Computed values

With DFT (PBE), we obtain for HfTiBN (R3m) (+0.5% biaxial strain in the (0001) plane) a density of states within about 0.2 eV of the Fermi energy of 0.224 states/eV per atom, an avg. Fermi velocity v$_{F}$ of 4.154 10⁵ m/s, an energy relative to the unstrained structure of 0.760 meV per atom and a half-trace of the in-plane stress tensor (compression negative) of 2.112 GPa. With PBE+D3(BJ), we obtain for BaAlGe (P-6m2) (+0.75% biaxial strain in the (0001) plane) a density of states within about 0.2 eV of the Fermi energy of 0.540 states/eV per atom, an avg. Fermi velocity v$_{F}$ of 4.541 10⁵ m/s, an energy relative to the unstrained structure of 1.163 meV per atom and a half-trace of the in-plane stress tensor (compression negative) of 0.882 GPa. Calculations on As2 Na1 Sn2 (R$\bar{3}$m) (+1% biaxial strain in the (0001) plane, other dimensions held) with DFT (PBEsol) yield a density of states within about 0.2 eV of the Fermi energy of 0.336 states/eV per atom, an energy relative to the unstrained structure of 1.804 meV per atom and a half-trace of the in-plane stress tensor (compression negative) of 1.128 GPa. Calculations on Co3 N1 Pb1 (Pm$\bar{3}$m) with revPBE yield a density of states within about 0.2 eV of the Fermi energy of 0.674 states/eV per atom, a DOS spin polarization near E$_{F}$ of -32.87 % and a maximum local spin moment of 1.206 μ_B. With DFT-LDA, we obtain for Hf2ZrTiSi4 (Pm) (+4.5% biaxial strain in the (001) plane) a density of states within about 0.2 eV of the Fermi energy of 0.310 states/eV per atom. Calculations on Ag1 Cu1 Ti2 (P4mm) (+3.38% shear strain between [001] and [100]) with DFT (PBEsol) yield a density of states within about 0.2 eV of the Fermi energy of 0.582 states/eV per atom, an avg. Fermi velocity v$_{F}$ of 3.692 10⁵ m/s, an energy relative to the unstrained structure of 5.102 meV per atom and a shear component of the stress tensor of 3.131 GPa. Measurements on Fe (Im-3m) find an ordered moment of 2.2 μB (for Fe, neutron scattering). With WC, we obtain for bcc Fe (Im-3m) a density of states within about 0.2 eV of the Fermi energy of 0.952 states/eV per atom, an avg. Fermi velocity v$_{F}$ of 4.206 10⁵ m/s, a DOS spin polarization near E$_{F}$ of 43.29 % and a maximum local spin moment of 2.094 μ_B. Calculations on Al3 Cu2 (P$\bar{3}$m1) with DFT (r2SCAN) yield a density of states within about 0.2 eV of the Fermi energy of 0.216 states/eV per atom.